DFT results

cubic BaSrGe [F4̄3m] by PET-MAD-S 1.6 (machine-learned potential) => V/N 39.9 A^3/atom
cubic LiLaNiSn [F4̄3m] by GGA-PBEsol => V/N 18.8 A^3/atom
cubic VMnFeAl [F4̄3m] by PET-OMat-S (machine-learned potential) => V/N 11.9 A^3/atom
tetragonal NbAu₆Zn [P4/mmm] by PET-OMat-S (machine-learned potential) => V/N 17.7 A^3/atom
tetragonal DyCu₂Si₂ [I4/mmm] by SevenNet-l3i5 (machine-learned potential) => V/N 15.7 A^3/atom
monoclinic Ca₃N₂ [C2/m] by r²SCAN+D4 => V/N 17.0 A^3/atom
monoclinic ordered Sn₀.₅Ge₀.₅S₀.₂₅Te₀.₇₅ [Cm] by LDA => V/N 26.2 A^3/atom
monoclinic Ta₄VB₆ [P2/m] by GGA-PBEsol => V/N 10.2 A^3/atom
tetragonal YTaO₄ [I4₁md] by r²SCAN => V/N 13.2 A^3/atom [experimental value: YTaO4 (P2/c): volume 12.22 Å³/atom (diffraction)]
Zr5Fe4Co [P4/mmm] by EAM (force field) => V/N 15.7 A^3/atom
tetragonal ordered KI₀.₅Cl₀.₅ [P4/mmm] by LAK => V/N 38.0 A^3/atom
tetragonal In₄TiVF₂Cl₈ [I4/mmm] by GGA-PBEsol => V/N 25.3 A^3/atom
hexagonal MgLuScB₆ [P6̄m2] by HSE03 => V/N 10.3 A^3/atom
orthorhombic ordered Cd₀.₅Zn₀.₅O [Cmc2₁] by r²SCAN => V/N 12.9 A^3/atom
orthorhombic Ca₂Ag₂BiSb [Pmc2₁] by PBEsol0 => V/N 24.9 A^3/atom
orthorhombic RbLi₂BrCl₂ [Immm] by r²SCAN => V/N 24.5 A^3/atom